Calculated properties

- NiVB in Cmcm: GGA-PBE E_form -0.6 eV per atom
- Ruddlesden–Popper FeSr2O3F: r2SCAN+U+rVV10 volume 14 A^3/atom; vs expt.: volume 13.95 Å³/atom (diffraction)
- PdCoCs2F6 in I4/mmm: r2SCAN+rVV10 net magnetization 0.1 Bohr magnetons per atom
- PtCoFe2N in P4/mmm: r²SCAN largest local moment 2.77 μ_B, magnetization 1.60 T, Fermi-level spin polarization magnitude 65 %, energy change from FM to the most stable non-FM ordering 78 meV per magnetic atom